DFT results

1. Mn₂CoAl (F4̄3m, no. 216): r²SCAN compression modulus 106 GPa
2. Nd₅SbTe₄ (I4/m, no. 87): r²SCAN+rVV10 compression modulus 64 GPa
3. silver indium telluride (AgInTe₂) (I4̄2d, no. 122): r²SCAN+rVV10 compression modulus 45 GPa; vs lab value: bulk modulus = 29.6 GPa (chalcopyrite)
4. YZr₃N₄ (Cmmm, no. 65): r²SCAN compression modulus 239 GPa
5. Li2CaAl2Si2 (R-3m): r²SCAN compression modulus 58 GPa
6. SrMg₂H₆ (P4/mmm, no. 123): r²SCAN+rVV10 compression modulus 45 GPa
7. Rh₂BeGe (Fm3̄m, no. 225): r²SCAN+rVV10 compression modulus 236 GPa
8. zinc orthoborate (Zn₃(BO₃)₂) (C2/c, no. 15): r²SCAN compression modulus 98 GPa
9. Fe2B7 (Pbam): r²SCAN compression modulus 267 GPa
10. FeSbO₂F₂ (C2/c, no. 15): r²SCAN+U compression modulus 70 GPa
11. Ca₃(BO₃)As (P6₃/mmc, no. 194): r²SCAN compression modulus 70 GPa
12. half-Heusler yttrium palladium bismuthide (F4̄3m, no. 216): r²SCAN compression modulus 87 GPa
13. Ti2CrPd (P4/mmm): r²SCAN compression modulus 150 GPa
14. Th₄BS₃ (Cmmm, no. 65): r²SCAN compression modulus 113 GPa
15. GdMgSn (I4/mmm, no. 139): r²SCAN compression modulus 60 GPa
16. OsSbS (P2₁/c, no. 14): r²SCAN+rVV10 compression modulus 165 GPa
17. Ti₄ON₃ (Pm3̄m, no. 221): r²SCAN compression modulus 284 GPa
18. La2Mo2O7 (Pnnm): r²SCAN+U compression modulus 136 GPa
19. RbSr(CO₃)F (P6̄m2, no. 187): r²SCAN compression modulus 50 GPa
20. Nb₃GaC (Cmcm, no. 63): r²SCAN compression modulus 209 GPa
21. orthorhombic tin monosulfide (Pnma, no. 62): r²SCAN+rVV10 compression modulus 33 GPa; vs lab value: bulk modulus = 36.6 GPa (synchrotron powder XRD under pressure)
22. chalcopyrite CaGeN₂: r²SCAN compression modulus 126 GPa
23. Bi₂FeGaO₆ (Pc, no. 7): r²SCAN+U compression modulus 109 GPa
24. Bi2SeS2 (R-3m): r²SCAN+rVV10 compression modulus 35 GPa
25. MoPt2Si3 (Pmc21): r²SCAN compression modulus 208 GPa
26. ScRuGe (P-62m): r²SCAN+rVV10 compression modulus 164 GPa
27. UMoO₅ (Pcca, no. 54): r²SCAN+U compression modulus 164 GPa
28. KBiTe₂ (R3̄m, no. 166): r²SCAN+rVV10 compression modulus 30 GPa
29. antiperovskite Ce₃AlN: r²SCAN compression modulus 62 GPa
30. Co₄Ga₃Ge (Im3̄m, no. 229): r²SCAN compression modulus 187 GPa
31. Ba₆Ga₅N (R3̄c, no. 167): r²SCAN compression modulus 30 GPa
32. Sc₂NiSi (P2₁/m, no. 11): r²SCAN compression modulus 101 GPa